the copper zinc aluminum sulfide Cu2ZnAlS4 in I-42m, No. 121 was studied in r2SCAN, where its net spin moment equals 0.00 Bohr magnetons per atom. Within r2SCAN, Ti6Sb2N in P-3m1, No. 164 is found to have an interband ε2 at 0.5 eV of 78, an interband ε2 at 0.75 eV of 48, an interband ε2 at 1 eV of 33, an interband ε2 at 1.25 eV of 33, an interband ε2 at 1.5 eV of 27 and an interband ε2 at 2 eV of 18. Within r2SCAN+rVV10, C16H16ClNO2 in P-1 is found to have an E_f of -0.14 eV atom⁻¹. Within r2SCAN, Zn(OH)2 in P212121, No. 19 is found to have an elastic constant C44 of 20.1 GPa, an elastic constant C55 of 25.5 GPa and an elastic constant C66 of 17.0 GPa. Within r2SCAN+rVV10, CsNaHgSe2 in Cmme is found to have a Bader partial charge averaged over Cs sites of 0.81 e, a Bader partial charge averaged over Na sites of 0.83 e, a Bader partial charge averaged over Hg sites of 0.21 e and a Bader partial charge averaged over Se sites of -0.92 e. Within r2SCAN, Si clathrate IV is found to have a me* in the ab plane of 0.40 m₀ and an effective mass of electrons along the crystallographic c axis of 0.88 m₀. When Si (Fd-3m) is measured, the electron mass is 0.191 mₑ (the transverse mass). When Si (phase not stated) is measured, the electron mass is 0.19 m_e (smallest effective mass). Within r2SCAN, the scandium ruthenium arsenide ScRu6As4 in P-6m2, No. 187 is found to have an E_f of -0.44 eV atom⁻¹. Within r2SCAN, TiRhCuZn intermetallic in I-4m2, No. 119 is found to have an E_f of -0.46 eV atom⁻¹. Rb8PaO6 in R-3 was studied in r2SCAN+rVV10, where its Re(ε) at 633 nm equals 3.2 and its imaginary relative permittivity (2nk) at 633 nm equals 0.45. the lanthanum iridium germanide La3Ir2Ge3 in Cmcm, No. 63 was studied in r2SCAN, where its reflectance at 450 nm equals 47 %, its reflectance at 550 nm equals 47 %, its reflectance at 633 nm equals 45 % and its reflectance at 650 nm equals 46 %. Within r2SCAN, Fe2RhPt6 intermetallic in C2/m, No. 12 is found to have an elastic constant C11 of 363 GPa, an elastic constant C12 of 198 GPa, an elastic constant C13 of 174 GPa, an elastic constant C22 of 307 GPa, an elastic constant C23 of 210 GPa and an elastic constant C33 of 346 GPa. Within r2SCAN, NaLiPdF5 in C2/c is found to have a splitting between the top valence band and the next same-spin band of 0.00 eV. Within r2SCAN, LaCoAg intermetallic in Pmma, No. 51 is found to have a bare plasma frequency ωpl of 2.36 eV, an rms electron group velocity at EF of 3.03 ×10⁵ m/s, a ρ0 × λ of 28.6 ×10⁻¹⁶ Ω m², a lowest Drude plasma frequency of 2.14 eV, an ωp,max of 2.64 eV and a product of bulk resistivity and mean free path (ρ0λ) along the optimal axis of 22.6 ×10⁻¹⁶ Ω m². Within r2SCAN, the copper gallium hafnium selenide CuGaHfSe3 in Cmcm, No. 63 is found to have a calculated volume deformation potential of the minimum direct band gap of 0.60 eV and a bulk modulus of 39.9 GPa. Within r2SCAN, Ca3Al2Sn3 intermetallic in Pnma, No. 62 is found to have an E_f of -0.57 eV atom⁻¹. The 119Sn Mössbauer spectrum of Ba2SnGeTe5 in Cmc21, No. 36 was studied in r2SCAN+rVV10, where its Sn IS vs. CaSnO3 or SnO2 equals 3.22 mm/s, its electric quadrupole splitting at the tin nucleus equals 0.51 mm/s, its Sn-site Vzz equals -6.17 ×10²¹ V/m² and its Sn-site field-gradient asymmetry parameter equals 0.17.